Simulation summary

[HSE] LuPO4 [Cmcm]: theoretical minimum vertical gap between the valence and conduction bands = 8.30 eV [expt.: LuPO4 (I41/amd): optical gap = 8.6 eV (host exciton creation energy)]